* cubic boron monoarsenide (F$\bar{4}$3m), P = 6 GPa: AM05 (remark: without LO-TO splitting) top zone-centre optical mode 722 cm⁻¹ [expt.: BAs (zinc blende, F-43m) at ambient pressure: highest zone-centre phonon 698 cm⁻¹ (single crystal, 294 K, Raman spectroscopy)]
* ordered Mg$_{0.75}$Zn$_{0.25}$O (P$\bar{6}$m2): HSE06 theoretical E$_{gap}$ 4.1 eV
* Zr$_2$CoNi (P2$_1$/m), P = 12 GPa: HSE06 density of states within about 0.2 eV of the Fermi energy 0.574 states/eV per atom
* HgZn7S6Te2 (P3m1), +3% biaxial strain in the (0001) plane: r2SCAN (remark: without LO-TO splitting) top zone-centre optical mode 328 cm⁻¹